Computed values

indium telluride (In2Te3) in R-3m, As substitutional on Te (6-fold site), 1 in 21 by DFT (LDA) (remark: doubtful: it includes the strain energy of another functional's geometry) → substitutional energy 0.80 eV
magnesium hafnium nitride (MgHfN2) in I-42d, (110) surface plane, 8.6 Å film by HSE06@PBE → calculated bandgap energy 2.37 eV
yttrium scandium aluminum nitride (Y2ScAlN4) in P2/m, neutral Y-site vacancy (site 1 of 2), 32-atom cell by TPSS (remark: doubtful: the moment doesn't fit the electron count, so bands are partly filled on this k-mesh) → total spin moment ms of the cell 1.581 Bohr magnetons, largest atomic spin magnetic moment 0.144 Bohr magnetons
tantalum niobium sulfide (TaNbS4) in P-6m2 by rVV10 → a-axis length 3.368 angstrom, length of lattice vector c 12.09 angstrom
Hf1 O4 Si1 in Cmmm by PET-OMAD-S+D3(BJ) (machine-learned potential) → volume 10.0 Å³/atom [measured: Hf1 O4 Si1 (I41/amd): volume 10.73 Å³/atom (diffraction)]
Li2 O6 Sb1 Ta1(11-20) slab in R-3, 7.8 Å film by PW91 (remark: doubtful: it includes the strain energy of another functional's geometry) → specific surface energy 1.33 J m-2
B1 C2 N1(110) slab in P222_1, 10.2 Å film by MS2 (remark: doubtful: it includes the strain energy of another functional's geometry) → specific surface energy 3.44 J m-2
Hf1 Se1 Te1 in P3m1, ultrathin sheet, 2 layers by rev-vdW-DF2 (remark: doubtful) → workfunction 4.99 eV
titanium tin antimonide (Ti3Sn2Sb2) in C2/m, (110) surface plane, 8.0 Å film by DFT (PBEsol) → specific surface energy 0.96 J m-2
Cl1 Mg2 P1(11-20) slab in P-6m2, 11.2 Å film by DFT (LDA) (remark: doubtful: it includes the strain energy of another functional's geometry) → specific surface energy 0.40 J m-2
lithium iron fluoride (Li3FeF6) in P-31m, neutral F-site vacancy, 30-atom cell, from the pure elements by vdW-DF-C09 → E_f 3.84 eV
N2 Si1 Zn1(11-20) slab in P3m1, 6.2 Å film by SevenNet-l3i5 (machine-learned potential) → specific surface energy 1.04 J m-2
As1 B5 P7 Sc3 in Pm by DFT (r2SCAN) → density of electronic states g(E) within roughly 0.4 eV on either side of the Fermi level 0.251 states/eV per atom
IrCuAl2 in Cmme, (110) surface, 8.7 Å film by rev-vdW-DF2 (remark: doubtful: it includes the strain energy of another functional's geometry) → specific surface energy 1.82 J m-2
Co2Pd intermetallic, thin (110)-oriented layer, about 7 Å thick ({100} on the underlying cubic axes), with Ag for the outermost Pd by DFT (PBEsol) → nearest-neighbor distance averaged over all atoms 2.400 angstrom, z_max − z_min of the atomic positions 6.038 angstrom, dNN between a substituted site and the rest of the film 2.719 angstrom
HfTa2W3C6 in Pm by PET-OMat-S (machine-learned potential) → bulk modulus B 313 GPa
TaW in Cmmm, (100) surface, 11.3 Å film by DFT (PBE) → nearest-neighbor distance averaged over all atoms 2.720 angstrom, film thickness t from the outermost nuclear positions 9.582 angstrom, minimum atomic pair distance r_min 2.647 angstrom
Br4 Cd3 Cl2 in P-1 by PET-OMat-S+D3(BJ) (machine-learned potential) → volume 28.1 Å³/atom
In2 Na10 S5 Se3 in P1 by MACE-MPA-0 (machine-learned potential) → G_VRH 10.12 GPa, Hill Young's modulus EH 26.45 GPa, max. Γ phonon freq. (computed cell) 285.1 cm^-1, enthalpy of mixing ΔH_mix from the P21/m end members Na5InS4 and Na5InSe4 -0.236 meV per atom, Poisson's ratio (Voigt–Reuss–Hill average) 0.306, polycrystalline longitudinal elastic wave velocity vl 3.597 km s⁻¹
Al2 Ga2 N3 P1 in P3m1, neutral Ga-on-Al antisite (next to 1 N), 32-atom cell, from the pure elements by DFT (PBE) (remark: doubtful: it includes the strain energy of another functional's geometry) → E_f 0.86 eV
GeSi5 in Pmma, B substituting for Si (site 2 of 5), 1 in 40 by PET-OMat-S (machine-learned potential) → substitutional energy 0.55 eV
TiNbC2 in R-3m by DFT (PBEsol) → density of electronic states g(E) within roughly 0.4 eV on either side of the Fermi level 0.312 states/eV per atom
rhombohedral Sb(11-20) slab in R-3m, 6.6 Å film by DFT (PBE) → specific surface energy 0.39 J m-2
Al1 As1 In1 P1 in Pm by SCAN (remark: doubtful: it includes the strain energy of another functional's geometry) → E_f -0.50 eV per atom